Computed values

Y3SiTe2 [I4/mmm]; r2SCAN+rVV10; volume: 28 Å^3/atom
In1 Nb3 O8 [Cmcm]; DFT (r2SCAN); volume: 16 Å^3/atom
Si2 V1 [I4/mmm]; DFT (r2SCAN); volume: 13 Å^3/atom [experiment: Si2 V1 (P6422): volume = 12.82 Å³/atom (diffraction)]
Bi2O3 [P63mc], no spin; DFT (r2SCAN); volume: 15 Å^3/atom [experiment: Bi2O3 (P-421c): volume = 16.88 Å³/atom (diffraction)]
Cr3 N4 [P-6m2]; DFT (r2SCAN); volume: 8 Å^3/atom
Ac1 Li6 Sb3 [R-3m]; r2SCAN+rVV10; volume: 22 Å^3/atom
Ba3 Ir2 Mg1 [Fd-3m]; r2SCAN+rVV10; volume: 27 Å^3/atom
Bi4 In7 S18 Tl1 [Pm]; DFT (r2SCAN); volume: 25 Å^3/atom
Cd3 S1 Se1 Te1 [P3m1]; r2SCAN+rVV10; volume: 29 Å^3/atom
C18 Cu1 Hf18 N9 Nb8 [R-3m], non-spin-polarized; DFT (r2SCAN); volume: 12 Å^3/atom
Bi7 S12 Y1 [P21/m]; r2SCAN+rVV10; volume: 24 Å^3/atom
K8 Mo1 N1 O23 Ta7 [P4mm]; r2SCANh; volume: 13 Å^3/atom
LiSr2CuGa2Te2O12 [P-1]; r2SCAN+U; volume: 13 Å^3/atom
La3 N5 Sc1 Zr1 [P2/m]; DFT (r2SCAN); volume: 15 Å^3/atom
B2 H1 Ir1 [P2/c]; DFT (r2SCAN); volume: 11 Å^3/atom
rhombohedral BN; DFT (r2SCAN); volume: 9 Å^3/atom [experiment: BN (F-43m): volume = 5.91 Å³/atom (diffraction)]
Bi1 Ti2 Zn1 [I4/mmm]; DFT (r2SCAN); volume: 22 Å^3/atom
As1 Ni1 Rh1 [P4/nmm]; rev-vdW-DF2; volume: 13 Å^3/atom [experiment: volume = 13.05 Å³/atom (diffraction)]
Mg1 N6 Ta5 [P63/mmc]; DFT (r2SCAN); volume: 11 Å^3/atom
tetragonal CsN3; r2SCAN+rVV10; volume: 21 Å^3/atom
Al1 In3 S6 [I41/amd]; r2SCAN+rVV10; volume: 23 Å^3/atom
Mg2In2Se5 [R3m]; r2SCAN+rVV10; volume: 27 Å^3/atom
Y2CdS4 thiospinel; DFT (r2SCAN); volume: 25 Å^3/atom
Na3Co7O14 [Cm]; r2SCAN+U+rVV10; volume: 11 Å^3/atom
CaLaAlSi [Amm2]; DFT (PBEsol); volume: 26 Å^3/atom
Cu6 K1 O8 [Pmmm]; DFT (r2SCAN); volume: 13 Å^3/atom
Mg5 Pt2 [Ibam]; DFT (r2SCAN); volume: 18 Å^3/atom
Ba2 K2 O6 [I213]; DFT (r2SCAN); volume: 17 Å^3/atom
Te16SeO47 [C2]; r2SCANh; volume: 12 Å^3/atom
Au1 Mo2 Ti1 [P42/mmc]; DFT (r2SCAN); volume: 16 Å^3/atom
I1 O3 Rb1 [R3m]; DFT (r2SCAN); volume: 19 Å^3/atom [experiment: I1 O3 Rb1 (Pm-3m): volume = 18.47 Å³/atom (diffraction)]
Ca2 O6 Ti1 V1 [P21/c]; hybrid DFT (HSE06); volume: 11 Å^3/atom